Simulation summary

Ba5SrO6 [C2/m, No. 12], (131) surface plane by r2SCAN meta-GGA → ionisation energy 3.19 eV
ordered In1.5Ga0.5O3 [Cm, No. 8] by r2SCAN meta-GGA → volume per atom 13.2 Å³/atom
Li2TlCa4InO8 [P4mm, No. 99] by r2SCAN+rVV10 → volume per atom 12.7 Å³/atom
Na6Bi2O [R-3, No. 148], (0001) surface plane by r2SCAN+rVV10 → E_vac − EF 2.64 eV
Sr3MgSi2O8 (tristrontium magnesium disilicate) [C2/c, No. 15] by a hybrid's calculation of manganese's light (HSE06 ΔSCF on r2SCAN+U's structure, scaled to measurement) → photon energy of Mn(II) emission 1.83 eV
Zn2SnSiAs4 [I-4, No. 82] by G0W0 from r2SCAN (with r2SCAN's spin-orbit coupling added) → calculated minimum direct band gap (G0W0+SOC) 1.39 eV, calculated G0W0+SOC direct–fundamental gap difference 0.00 eV
KZr30Ge6Si2N10Te4 [Amm2] by r2SCAN meta-GGA → density 6.46 g/cc, energy relative to competing phases 17 meV per atom, cohesive energy per atom 6.22 eV per atom, density of states at the Fermi level 0.39 per eV per atom
AlVO3 [R-3, No. 148] by r2SCAN+U+rVV10 → density 4.51 g/cc, energy relative to competing phases 24 meV per atom
KBa3Sn2TaO10 [P4/mmm, No. 123] by HSE06 hybrid DFT → calculated lowest direct bandgap 2.62 eV
K2YHfAu4 [P4/mmm, No. 123] by GGA-PBEsol → enthalpy of formation -0.40 eV per atom
Pb26HgS27 [Fm-3m, No. 225] by r2SCAN+rVV10 → net spin moment 0.00 μ_B/atom
rhombohedral aluminum fluoride by evGW0 → calculated energy band gap 14.30 eV [observed: band gap = 11.0 eV (approximate value)]
TiPbB [Cmmm, No. 65] by r2SCAN meta-GGA → net spin moment 0.00 μ_B/atom
CuCrHfS4 [Imma, No. 74] by r2SCAN meta-GGA → site magnetic moment (max.) 2.76 Bohr magnetons, spontaneous magnetization 0.00 T, lowest energy among non-FM spin configurations, referenced to FM -13 meV per magnetic atom
Zr3Nb2Ge3 [P63/mcm, No. 193] by r2SCAN meta-GGA → shear modulus 72 GPa, Young's modulus (Y) 186 GPa
MoGa2 [Cmcm] by HSE06 hybrid DFT → volume per atom 15.0 Å³/atom